Computed values

Formula; Symmetry; Case; Method; Result; experiment
Li3Cr3V2S8; P-3m1, No. 164; transition: Curie; PBE force theorem; Curie-Weiss temperature by the force theorem -235 K; -
Fe3Rh; P4/mmm, No. 123; transition: Curie; PBE force theorem; "Curie-Weiss temperature by the force theorem 1793 K; magnon bandwidth by the force theorem 607 meV; spin-wave stiffness by the force theorem 378 meV Å²"; -
Mn3Fe2B2; C2/c; transition: Curie; PBE force theorem; Curie-Weiss temperature by the force theorem 481 K; -
Cs2NbVBr6; P-3m1; transition: Néel; PBE force theorem; Curie-Weiss temperature by the force theorem -382 K; -
hexagonal iron monogermanide; P6/mmm, No. 191; transition: Néel; PBE force theorem; "Curie-Weiss temperature by the force theorem 639 K; magnon bandwidth by the force theorem 389 meV; magnon speed by the force theorem 19.2 km/s"; Curie-Weiss temperature 220 K (CoSn type (B35))
pyrophanite (MnTiO3); R-3; transition: Néel; PBE force theorem; "Curie-Weiss temperature by the force theorem -391 K; magnon bandwidth by the force theorem 24 meV; magnon speed by the force theorem 9.4 km/s"; Curie-Weiss temperature -219 K (I, magnetic susceptibility), highest magnon energy 10.7 meV (at 2 K, by inelastic neutron scattering)
CrVF6; R-3, No. 148; transition: Curie; PBE force theorem; "Curie-Weiss temperature by the force theorem 164 K; magnon bandwidth by the force theorem 86 meV; spin-wave stiffness by the force theorem 71 meV Å²"; -